GeSn5N8 [Pm]
functional: PBE
mass density: 5.686 g/cm^3
average nearest-neighbor distance ⟨dNN⟩: 1.998 Å
a-axis lattice constant: 8.701 Å
b: 3.409 Å
unit-cell edge length c: 8.801 Å
angle β between the conventional lattice vectors a and c: 119.5 °

ordered Si₀.₅Ge₀.₅ [Cm]
functional: PBE
mass density: 3.809 g/cm^3
average nearest-neighbor distance ⟨dNN⟩: 2.398 Å
a-axis lattice constant: 13.13 Å
b: 3.959 Å
unit-cell edge length c: 5.601 Å
angle β between the conventional lattice vectors a and c: 115.2 °

Au₂Ag₂SnSb [Pmm2]
functional: PBEsol
mass density: 10.64 g/cm^3
average nearest-neighbor distance ⟨dNN⟩: 2.764 Å
a-axis lattice constant: 4.601 Å
b: 4.718 Å
unit-cell edge length c: 12.22 Å
mean distance between the silver site and the 4 closest atoms: 2.780 Å

In6AsSb5 [Cm]
functional: PBEsol
mass density: 5.668 g/cm^3
average nearest-neighbor distance ⟨dNN⟩: 2.760 Å
a-axis lattice constant: 15.12 Å
b: 4.562 Å
unit-cell edge length c: 12.89 Å
angle β between the conventional lattice vectors a and c: 115.2 °

ZnTiPt₂ [Fm3̄m]
functional: PBE
mass density: 13.64 g/cm^3
average nearest-neighbor distance ⟨dNN⟩: 2.710 Å
a-axis lattice constant: 6.259 Å
mean distance between the zinc site and the 8 closest atoms: 2.710 Å

HfPtSi [Pnma]
functional: PBEsol
mass density: 14.12 g/cm^3
average nearest-neighbor distance ⟨dNN⟩: 2.546 Å
a-axis lattice constant: 6.520 Å
b: 3.867 Å
unit-cell edge length c: 7.496 Å
mean distance between the platinum site and the 6 closest atoms: 2.615 Å
experiment: a = 6.55, b = 3.881, c = 7.505 Å (quoted from experiment, on the paper's own axes)

ordered Ag₂Ge₀.₅Si₀.₅Sb₂ [Amm2]
functional: PBEsol
mass density: 7.335 g/cm^3
average nearest-neighbor distance ⟨dNN⟩: 2.643 Å
b: 3.098 Å
unit-cell edge length c: 11.69 Å
avg. 1NN shell distance (Ag site): 2.919 Å

Zn₃NCl₃ [Pm3̄m]
functional: PBEsol
mass density: 4.791 g/cm^3
average nearest-neighbor distance ⟨dNN⟩: 2.393 Å
a-axis lattice constant: 4.787 Å
mean distance between the zinc site and the 6 closest atoms: 2.393 Å

delta-WN [P6̄m2]
functional: PBE
mass density: 15.83 g/cm^3
average nearest-neighbor distance ⟨dNN⟩: 2.205 Å
a-axis lattice constant: 2.871 Å
unit-cell edge length c: 2.908 Å
mean distance between the tungsten site and the 6 closest atoms: 2.205 Å
experiment: density = 15940 kg/m³, or 15.94 g/cm³ (hexagonal), a = 2.893, c = 2.826 Å (simple hexagonal, 298 K)

Na2LiSc3S6 [P2/m]
functional: PBE
mass density: 2.823 g/cm^3
average nearest-neighbor distance ⟨dNN⟩: 2.556 Å
a-axis lattice constant: 6.399 Å
b: 3.806 Å
unit-cell edge length c: 9.192 Å
angle β between the conventional lattice vectors a and c: 92.51 °

BaSnPb2O6 [P4/mmm]
functional: PBEsol
mass density: 8.242 g/cm^3
average nearest-neighbor distance ⟨dNN⟩: 2.299 Å
a-axis lattice constant: 4.260 Å
unit-cell edge length c: 8.508 Å
mean distance between the lead site and the 6 closest atoms: 2.129 Å

NbSnSe₂Te₂ [P2/m]
functional: rev-vdW-DF2
mass density: 6.263 g/cm^3
average nearest-neighbor distance ⟨dNN⟩: 2.718 Å
a-axis lattice constant: 6.268 Å
b: 3.649 Å
unit-cell edge length c: 7.248 Å
angle β between the conventional lattice vectors a and c: 92.15 °

Bi₂Pb₂O₇ [Fd3̄m]
functional: r2SCAN
mass density: 9.117 g/cm^3
average nearest-neighbor distance ⟨dNN⟩: 2.207 Å
a-axis lattice constant: 11.12 Å
mean distance between the bismuth site and the 6 closest atoms: 2.132 Å

WGe [P-6m2]
functional: PBE
mass density: 13.19 g/cm^3
average nearest-neighbor distance ⟨dNN⟩: 2.589 Å
a-axis lattice constant: 3.214 Å
unit-cell edge length c: 3.610 Å
mean distance between the germanium site and the 6 closest atoms: 2.589 Å

ordered W₀.₅Mo₀.₅O₃ [P4mm], -0.8% strain applied along the [100] axis
functional: PBE
mass density: 5.386 g/cm^3
average nearest-neighbor distance ⟨dNN⟩: 1.813 Å
minimum first-shell distance around O: 1.708 Å
maximum first-shell O–neighbour separation r_max: 1.905 Å
⟨ε⊥⟩: 0.358 %

tetragonal PbO
functional: rev-vdW-DF2
mass density: 9.046 g/cm^3
average nearest-neighbor distance ⟨dNN⟩: 2.341 Å
a-axis lattice constant: 4.033 Å
mean distance between the lead site and the 4 closest atoms: 2.341 Å
experiment: density = 9.34 g/cm³ (red, tetragonal (litharge), 303 K), a = 3.976, c = 5.023 Å (tetragonal)